Simulation summary

Within PET-OMat-S (machine-learned potential), rhombohedral ordered Rb0.5Na0.5HgBr3 in R-3 is found to have an elastic stiffness coefficient c44 of 2.71 GPa, a Poisson's ratio (Voigt–Reuss–Hill average) of 0.385, a polycrystalline P-wave velocity of 1.791 km s⁻¹, a polycrystalline transverse sound velocity of 0.774 km s⁻¹ and a θ_D from the mean sound velocity of 76.75 K. Within r²SCAN, Ti_Cu in chalcostibite CuSbS2 (sublattice concentration 1/8) (remark: doubtful: the moment doesn't fit the electron count, so bands are partly filled on this k-mesh) is found to have a net spin magnetization integrated over the cell of 0.778 μB and a largest on-site spin moment of 0.617 μB. Within GGA-PBEsol, Ge_Al in tetragonal AlSr3O4F in I4/mcm (sublattice concentration 1/4) (remark: doubtful: the moment doesn't fit the electron count, so bands are partly filled on this k-mesh) is found to have a calculated largest spacing between adjacent energy levels near the Fermi level of 3.269 eV and a calculated energy gap between occupied and unoccupied states of 0.000 eV. Within r2SCAN+rVV10, Sb_Mg in monoclinic magnesium cobalt fluoride (MgCoF5) in C2/c (sublattice concentration 1/8) (remark: not the ground state) is found to have a net spin magnetization integrated over the cell of 31 μB and a largest on-site spin moment of 3.161 μB. Within PET-OMat-S (machine-learned potential), monoclinic PbSnZn2KRb3 in Pm is found to have a polycrystalline transverse sound velocity of 1.337 km s⁻¹ and a θ_D from the mean sound velocity of 128.4 K. The (010) surface of CaLaAgTe3 in P21/m (10.8 Å film) was studied in vdW-DF-cx, where its ionization potential (IP) equals 4.67 eV. The (001) surface plane of orthorhombic lanthanum antimonide (La2Sb) in Pnma (21.0 Å thick film) was studied in HSE12 (remark: doubtful: it includes the strain energy of another functional's geometry), where its γ_surf equals 0.84 J/m^2. Within HSE, Hf_Lu in monoclinic lanthanum yttrium lutetium oxide (La2YLuO6) in P2_1/c (sublattice concentration 1/4) (remark: doubtful: the k-mesh, or the interpolation on it, may be too coarse) is found to have a calculated largest spacing between adjacent energy levels near the Fermi level of 5.701 eV. The (11-20) surface plane of trigonal potassium manganese vanadium fluoride (KMnVF6) in P312 (10.9 Å thick film) was studied in HSE, where its net magnetization equals 0.78 Bohr magnetons per atom. Ge_Hf^× (site 2 of 2) in monoclinic Hf3GeO8 in P2/m (24-atom host supercell) was studied in HSE, where its calculated largest spacing between adjacent energy levels near the Fermi level equals 3.643 eV and its calculated energy gap between occupied and unoccupied states equals 3.643 eV. Within HSE03, rhombohedral GdIn intermetallic in R-3m is found to have a net magnetization of 3.64 Bohr magnetons per atom. CaCuZnAl in R3m was studied in PET-OMAD-S (machine-learned potential), where its elastic stiffness coefficient c44 equals 20.01 GPa, its Poisson's ratio (Voigt–Reuss–Hill average) equals 0.238, its polycrystalline P-wave velocity equals 4.843 km s⁻¹, its polycrystalline transverse sound velocity equals 2.839 km s⁻¹ and its θ_D from the mean sound velocity equals 347.5 K. Within r2SCAN+rVV10+SOC, tetragonal lead telluride (PbTe3) in P4/nmm is found to have a density of states within about 0.4 eV of the Fermi energy of 0.486 states/eV per atom. V_W^× in cubic vanadium tungsten germanide (V6WGe) in Pm-3 (32-atom host supercell) was studied in TASK, where its density of states within about 0.4 eV of the Fermi energy equals 0.905 states/eV per atom. Within mBEEF, Co_Si^× in trigonal yttrium cobalt aluminum silicide (Y3CoAl3Si2) in P31m (27-atom host supercell) is found to have a density of states within about 0.4 eV of the Fermi energy of 0.386 states/eV per atom. HfRuNiSi2 in I-4m2 was studied in HSE, where its density of states within about 0.4 eV of the Fermi energy equals 0.326 states/eV per atom. Within MS0, Sc3Ni8In in P3m1 (remark: doubtful: it includes the strain energy of another functional's geometry) is found to have an E_form of -0.43 eV per atom. The (010) surface plane of orthorhombic strontium oxide (SrO3) in Aea2 (12.9 Å thick film) was studied in r2SCAN+SOC, where its ionization potential (IP) equals 4.78 eV. A neutral Ar interstitial in In4AlPAs4 in Cm (30-atom cell, from the pure elements) was studied in MACE-MPA-0 (machine-learned potential), where its formation energy E_f equals 1.55 eV. Hg_Cd (site 1 of 2) in monoclinic ordered Mg0.4Cd0.6Te in Cm (sublattice concentration 1/9) was studied in mBJ, where its calculated largest spacing between adjacent energy levels near the Fermi level equals 2.101 eV and its calculated energy gap between occupied and unoccupied states equals 2.101 eV. Experiment gives Mg0.4Cd0.6Te (alloy, F-43m) a band gap of 2.35 eV (film, 5 K). Within HSE, a (001)-oriented film of nickel zinc oxide (Ni4ZnO5) (roughly 7 Å in thickness, a {110} face of the cubic parent, outermost nickel substituted with manganese) (remark: doubtful) is found to have a calculated electronic band gap of 1.40 eV. Within HISS, tetragonal Mn3Fe3Ni4 intermetallic in P4/mmm is found to have a net magnetization of 2.27 Bohr magnetons per atom. trigonal beryllium sulfide (BeS) in P-3m1 was studied in DFT-LDA, where its calculated electronic band gap equals 3.29 eV. Measurements on BeS (F-43m) find a band gap of 5.5 eV. Within GGA-PBEsol, V_Te^× (next to 2 Cd and 2 Zn) in monoclinic ZnCd5Se4Te2 in Cm (vs. pure elements, 36 atoms/cell) is found to have a formation energy E_f of 2.46 eV. Within DFT-LDA, monoclinic Zn6CuRuCaSr in Cm is found to have a density of states within about 0.4 eV of the Fermi energy of 0.467 states/eV per atom. monoclinic ordered Sn0.45Ge0.15Si0.4 in C2 was studied in PET-OMat-S (machine-learned potential), where its modulus of rigidity (Hill average) equals 33.28 GPa, its polycrystalline Young's modulus (Hill) equals 82.20 GPa, its highest Gamma-point phonon wavenumber of the calculated cell equals 385.8 cm-1, its E_mix (ref. Ge3Si2 and Sn3Si2, both Imm2) equals 10.23 meV/atom, its Poisson's ratio (Voigt–Reuss–Hill average) equals 0.235 and its estimated Vickers hardness (empirical correlation) equals 5.025 GPa. Within rVV10, V_Se^× (site 3 of 5) in trigonal hafnium platinum selenide (HfPt4Se10) in P-3m1 (45-atom host supercell) is found to have a density of states within about 0.4 eV of the Fermi energy of 0.269 states/eV per atom. V_In^× (site 2 of 2) in monoclinic scandium indium aluminum nitride (Sc4In2AlN7) in Cm (42-atom host supercell) was studied in r²SCAN, where its average nearest-neighbor outward relaxation at the defect site equals 0.079 Å and its largest atomic shift in the host crystal equals 0.108 Å. Within r2SCAN+D3(BJ), v_Ta^× in orthorhombic tantalum tungsten vanadium sulfide (Ta2WVS8) in Imm2 (24-atom host supercell) is found to have an average nearest-neighbor outward relaxation at the defect site of 0.040 Å and a largest atomic shift in the host crystal of 0.075 Å. Within SOGGA, Ti6RuCu5 in Cm is found to have a density of states within about 0.4 eV of the Fermi energy of 0.813 states/eV per atom. Pb_Ga in tetragonal PtPdAgGa intermetallic in P4mm (sublattice concentration 1/8) was studied in r²SCAN, where its a-axis lattice constant equals 2.956 Å, its c-axis lattice parameter equals 7.160 Å, its avg. dopant–NN distance (12 neighbors) equals 2.816 Å and its change in average atomic volume equals 2.353 %. monoclinic iron palladium antimonide (FePdSb4) in P2_1/c was studied in PET-OMat-S (machine-learned potential), where its K_0 equals 76 GPa.